Computed values

[r2SCAN+rVV10] rhombohedral B₆Sb (R3̄m, No. 166): energy of formation = 0.00 eV per atom
[r2SCAN] triclinic MoGa₂B (P1̄, No. 2): energy of formation = -0.21 eV per atom
[r2SCAN+rVV10] Y2FeS5 (P21): volume = 19.0 Å³ per atom
[r2SCAN] tetragonal Ba₃RhSe₅ (P4/mbm, No. 127): density = 5.60 g/cm³, energy above competing phases = 153 meV/atom, cohesive energy = 4.30 eV/atom, states at Fermi level = 0.19 per eV per atom
[r2SCAN] cubic BaMoO₃ (Pn3̄, No. 201): energy of formation = -2.48 eV per atom [experiment: BaMoO3 (Pm-3m): formation enthalpy = -1227 kJ/mol (give or take 0.031, at 298 K, by bomb calorimetry and emf)]
[r2SCAN] orthorhombic Co₃Al₂B₂ (Cmmm, No. 65): energy of formation = -0.34 eV per atom
[r2SCAN+U] Fe3O4 (Pm): density = 5.09 g/cm³, energy above competing phases = 10 meV/atom [experiment: Fe3O4 (inverse spinel, Fd-3m): density = 5.197 g/cm³]
[r2SCAN+rVV10] orthorhombic MnSc₂HfSe₆ (Fdd2, No. 43): density = 5.63 g/cm³, energy above competing phases = 43 meV/atom, cohesive energy = 5.07 eV/atom
[the learned potential PET-OMATPES, at its own relaxed structure and not DFT's] FeAl (P-3m1): volume in a learned potential, at its own relaxed structure = 13.69 Å³ per atom, formation energy in a learned potential, at its own relaxed structures = -0.130 eV per atom, energy above rivals in a learned potential, at its own relaxed structures = 116 meV per atom [experiment: FeAl (Pm-3m): volume = 12.32 Å³/atom (diffraction); FeAl (Pm-3m): formation enthalpy = -50 kJ/mol (thermochemical measurement)]
[r2SCAN] hexagonal BaZnGe (P6₃/mmc, No. 194): net moment = 0.00 μB per atom
[HSE06] tetragonal BaSrTc₂O₆ (P4/mmm, No. 123): largest atomic moment = 1.57 μB, magnetisation = 0.00 T, lead of parallel spins over the best other order = -361 meV per magnetic atom
[r2SCAN+U] MoAsO4 (Cc): energy of formation = -1.60 eV per atom
[r2SCAN+U] monoclinic NaCa₂Ni₂O₆ (C2/c, No. 15): net moment = 0.00 μB per atom
[r2SCAN+rVV10] tetragonal MgBeSi₂N₄ (I4̄, No. 82): energy of formation = -1.35 eV per atom
[r2SCAN] V2NiH6 (I4/mmm): density = 4.90 g/cm³, energy above competing phases = 34 meV/atom, cohesive energy = 3.27 eV/atom, states at Fermi level = 0.20 per eV per atom
[r2SCAN+rVV10] YNi4PSe4 (P3): energy of formation = -0.82 eV per atom